First-principles data

Formula & Space group & Case & Method & Remark & Result & observed \\
\hline
K$_2$PtSb$_2$ & Cmcm & - & DFT-r2SCAN & - & E$_f$ -0.58 eV/atom & - \\
LuSeF & Cmcm & - & DFT-PBEsol & - & orientation-averaged phonon thermal conductivity at 300 K 3.526 W/m-K; Tr(κ$_L$)/3 at 300 K with zero isotopic mass variance 3.556 W/m-K & - \\
NaCl-type BaO & - & -1.2% biaxial strain in the (001) plane & DFT-r2SCAN & without LO-TO splitting & highest phonon wavenumber at q = 0 (without LO–TO splitting) 131 cm^-1 & unstrained BaO (Fm-3m): highest zone-centre phonon 146 cm⁻¹ (infrared TO mode) \\
NbRh3Ge2 & P4/mmm & - & DFT-PBEsol & - & minimum optical phonon frequency ω$_{min}$ at the Γ point (imaginary modes negative) 79.99 cm^-1 & - \\